DFT results

Hg2CdZnS4 (I-42m), temperature: 300, mass of: Hg, mass: 89.0 by Boltzmann equation in r2SCAN, with Hg's mass set to 89 → directionally averaged κL at room temperature from the r2SCAN phonon BTE with one element's mass altered 1.51 W m-1 K-1, maximum directional κL at room temperature from the r2SCAN phonon Boltzmann transport equation with one element's mass modified 1.61 W m-1 K-1, lattice thermal conductivity along the least conductive direction at room temperature (BTE, r2SCAN, one element's atomic mass modified) 1.30 W m-1 K-1, κ_lat anisotropy ratio (max/min) at room temperature from the r2SCAN phonon BTE with mass substitution on a single element 1.24, r2SCAN BTE isotope-pure κph at room temperature, averaged over directions, with one element assigned a different mass 1.52 W m-1 K-1, mean phonon Γ/ω at room temperature (r2SCAN BTE, atomic mass of one species altered) 3.56 %
ordered Sc1.5Ga0.5N (P63/mmc) by DFT (r2SCAN) → second-highest principal plasma energy divided by the highest 1, α_sol (flat surface) 50 %, light transmittance τv of a layer of thickness 10 nm under daylight illumination 44 %, Q_LSP (−ε′/ε″) at 633 nm 0.24, reflectivity at 633 nm 55 %, difference in %R between polarizations (λ = 633 nm) 1 points
Cu2Al2TeS3 (C2) by Boltzmann equation in r2SCAN → fractional contribution of intermode tunnelling to κph at room temperature from the phonon Boltzmann equation in r2SCAN 2.06 %, κL,max/κL,min at room temperature (r2SCAN, BTE) 1.26, minimum over directions of the lattice thermal conductivity κl at room temperature from r2SCAN Boltzmann transport 5.03 W m-1 K-1, mean phonon Γ/ω at room temperature (r2SCAN BTE) 3.22 %, orientationally averaged κ_lat at room temperature from r2SCAN 5.76 W m-1 K-1
CdCN2 (R-3m) by DFT (r2SCAN) → largest eigenvalue of κ_lat (r2SCAN, phonon BTE, T = 300 K) 8.66 W m-1 K-1
Ag2SnSeS2 (Cc), gap: HSE06, wavelength: 589, thickness: 500 by r2SCAN with independent particles and HSE06's gap, where absorption reaches 1 per μm → absorption onset (α = 1 μm⁻¹) 0.94 eV
Mg2Co5B4 (Fmmm) by r2SCAN, quasi-harmonic to first order → direction-averaged linear expansion coefficient αL(300 K) computed with the r2SCAN functional 6.9 10⁻⁶/K, average linear thermal expansion coefficient from 300 to 1000 K calculated with r2SCAN 8.3 10⁻⁶/K, r2SCAN Grüneisen parameter γ at room temperature 1.14, (∂P/∂T)_V at room temperature (r2SCAN) 3.66 MPa/K
AlTaO4 (C2/m), temperature: 300 by hybrid DFT (HSE06) → κL along the highest-κL direction (BTE, HSE06, 300 K) 23.11 W m-1 K-1, κL,avg (300 K, isotopically pure, BTE, HSE06) 17.63 W m-1 K-1, 4-phonon scattering normalised by total scattering for heat-transporting modes at room temperature (phonon Boltzmann equation, HSE06 hybrid DFT) 3.1 %, thermal-conductivity-weighted median phonon mean free path at room temperature from HSE06 BTE calculations 102.6 nm, lattice thermal conductivity along the a axis at room temperature from the Boltzmann transport equation with HSE06 14.63 W m-1 K-1, HSE06-BTE κl ∥ b at room temperature 23.11 W m-1 K-1; vs expt.: thermal conductivity 3.9 W/(m K) (polycrystal, 94.5% dense, 298 K, laser flash with DSC heat capacity)
Cu2InGaS4 (I-4) by DFT (r2SCAN) → mean atomic volume 19.9 Å³/atom
MnSc4S7 (Cm) by hybrid DFT (HSE06) → calculated bandgap energy 1.38 eV
Mo3Cr (Fm-3m) by DFT (r2SCAN) → mean atomic volume 14.8 Å³/atom
Sc5Pt2Pb (I4/mcm), non-spin-polarized by DFT (r2SCAN) → crystallographic density Dx 7.92 g/cm^3, cohesive energy 5.19 eV atom⁻¹, electronic DOS g(EF) 1.237 per eV per atom
ordered Mg0.5Zn0.5S (I-42d) by r2SCAN+rVV10 → highest hole effective mass in any crystal direction 1.14 m_e, splitting between the top two valence bands at the VBM 0.01 eV, smallest energy separation to the next band among states near the valence band maximum 0.00 eV, depth of the highest opposite-spin valence state below the valence band maximum 0.00 eV
V6FeGe (Pm-3) by DFT (r2SCAN) → net spin moment 0.00 μ_B/atom
Ti4ON3 (Pm-3m) by DFT (r2SCAN) → crystallographic density Dx 5.44 g/cm^3, energy relative to the most stable decomposition products 59 meV per atom, cohesive energy 6.59 eV atom⁻¹, electronic DOS g(EF) 0.47 per eV per atom
CuAlSiSe4 (I-4) by hybrid DFT (HSE06) → calculated bandgap energy 3.09 eV
chalcopyrite CuAlS2, temperature: 300, mass of: S, mass: 127.6 by Boltzmann equation in r2SCAN, with S's mass set to 127.6 → directionally averaged κL at room temperature from the r2SCAN phonon BTE with one element's mass altered 9.20 W m-1 K-1, maximum directional κL at room temperature from the r2SCAN phonon Boltzmann transport equation with one element's mass modified 9.49 W m-1 K-1, lattice thermal conductivity along the least conductive direction at room temperature (BTE, r2SCAN, one element's atomic mass modified) 9.06 W m-1 K-1, κ_lat anisotropy ratio (max/min) at room temperature from the r2SCAN phonon BTE with mass substitution on a single element 1.05, r2SCAN BTE isotope-pure κph at room temperature, averaged over directions, with one element assigned a different mass 9.27 W m-1 K-1, mean phonon Γ/ω at room temperature (r2SCAN BTE, atomic mass of one species altered) 1.50 %